Computed values

1. CrCo₅ [P4/mmm, #123]: mBEEF magnetization M 1.33 μB per atom
2. Zn5SeTe4 [I-4]: PBEsol (remark: without LO-TO splitting) highest phonon wavenumber at q = 0 (without LO–TO splitting) 206 1/cm
3. ZrTa2Se4Te2 [P3m1]: r2SCAN+rVV10 DOS near EF (about ±0.2 eV) 0.552 states/eV per atom
4. AsSe [F-43m], at 4.5 GPa: rev-vdW-DF2 volume 27.5 Å^3/atom; vs measured: AsSe (P21/c) at ambient pressure: volume 26.61 Å³/atom (diffraction)